Computed values

[mBJ] InGa3N4 (P3m1), +0.5% biaxial strain in the (0001) plane: computed minimum direct band gap = 1.652 eV; vs expt.: InGa3N4 (alloy, P63mc): band gap 2.55 eV (film, 105 nm, 295 K, optical transmission)
[PET-OMat-S (machine-learned potential)] Ti2IrPdSi4 (Pm), uniaxially strained by +1.5% along [010]: average volume per atom = 14.7 Å3/atom
[SCAN] CsCl-type TiCo, uniaxially strained by -0.75% along [111] (remark: doubtful): computed VBM–CBM gap = 0.00 eV; vs expt.: unstrained TiCo (Pm-3m): band gap 0 eV (a metal, no gap)
[MACE-MPA-0 (machine-learned potential)] Mo4GaSe8 (F-43m), +2.4% biaxial strain in the (110) plane: strain energy per atom = 9.677 meV per atom, ⟨σ∥⟩ (tension positive) = 2.993 GPa
[HSE06@PBE] rock-salt silver(I) iodide: computed VBM–CBM gap = 1.71 eV; vs expt.: AgI (phase not stated): band gap 2.8 eV (direct)
[DFT (PBE)] Ni5Zn4Ga (P4/m), uniaxially strained by -2.4% along [001]: average transverse strain = 0.998 %
[DFT (PBEsol)] Hf3WO8 (C222) (remark: without LO-TO splitting): maximum zone-center phonon frequency (no LO-TO splitting) = 767 cm^-1
[DFT (r2SCAN)] Cs2Rb2Cr2O5 (C2/c): net magnetization = 0.00 μB per atom
[DFT (LDA)] CdZnSSe (P3m1): lowest optical phonon frequency at Γ (imaginary shown as negative) = 32.16 cm^-1
[PBE+D3(BJ)] Hf2ZrS6 (C2/m), (001) plane strained biaxially by +0.5%: unit-cell edge length a = 18.85 Å, b-axis length = 3.630 Å, lattice constant c = 5.730 Å, calculated density = 5.426 g/cc, average distance from each atom to its closest neighbor = 2.541 Å, d_min(Hf–first shell) = 2.538 Å
[DFT (PBE)] Zr4CdAlC2 (P-6m2), (0001) plane strained biaxially by +0.75%: unit-cell edge length a = 3.346 Å, lattice constant c = 14.90 Å, calculated density = 6.073 g/cc, average distance from each atom to its closest neighbor = 2.509 Å, d_min(Cd–first shell) = 3.222 Å, longest Cd bond length in the first coordination shell = 3.346 Å
[PBEsol0] MgZn4O5 (R3m): computed minimum direct band gap = 3.312 eV; vs expt.: Zn0.8Mg0.2O (alloy, Fm-3m): smallest direct gap 4.73 eV (film, abstract says band gap)
[hybrid DFT (HSE06)] LaLuO3 (P3m1): computed minimum direct band gap = 6.002 eV; vs expt.: LaLuO3 (Pnma): optical gap 5.6 eV (at an unstated temperature, on a single crystal)
[WC] AuCuSbBi (P3m1) (remark: doubtful): avg. Fermi velocity vF = 8.116 10⁵ m/s
[DFT (PBEsol)] Fe2CoPd (Pmmm), -1.5% biaxial strain in the (010) plane, other dimensions held: computed VBM–CBM gap = 0.00 eV
[PET-OMat-S (machine-learned potential)] MnSn3Te4 (Pm-3m): E_f = -0.19 eV per atom
[MACE-MPA-0 (machine-learned potential)] rock-salt caesium bromide, (001) plane strained biaxially by -3%: average volume per atom = 47.1 Å3/atom
[DFT (PBEsol)] germanium (Ia-3): average volume per atom = 21.0 Å3/atom; vs expt.: Ge (Fd-3m): volume 22.63 Å³/atom (298 K, diffraction)
[DFT (PBEsol)] MgZnSe2 (P3m1), (0001) plane strained biaxially by -1.6%: strain energy per atom = 4.078 meV per atom, ⟨σ∥⟩ (tension positive) = -1.645 GPa
[DFT (PBE)] MoWO6 (P4mm): unit-cell edge length a = 5.312 Å, lattice constant c = 4.095 Å, calculated density = 5.401 g/cc, average distance from each atom to its closest neighbor = 1.812 Å
[DFT (PBEsol)] perovskite barium tin oxide: average volume per atom = 14.0 Å3/atom; vs expt.: volume 13.87 Å³/atom (diffraction)
[DFT (PBE)] Ta3Mo3C4 (P3m1), (0001) plane strained biaxially by -0.8%: unit-cell edge length a = 3.092 Å, lattice constant c = 29.58 Å, calculated density = 11.92 g/cc, average distance from each atom to its closest neighbor = 2.155 Å, d_min(C–first shell) = 2.065 Å, longest C bond length in the first coordination shell = 2.243 Å
[DFT (PBE)] NiAs-type titanium monoantimonide: average volume per atom = 22.2 Å3/atom; vs expt.: volume 22.91 Å³/atom (diffraction)
[DFT (PBEsol)] rock-salt yttrium mononitride, uniaxially strained by +0.8% along [110] (remark: doubtful: the gap is so narrow that the bands may be crossed or inverted): computed minimum direct band gap = 0.428 eV; vs expt.: unstrained YN (Fm-3m): smallest direct gap 1.45 eV (powder, optical absorption edge)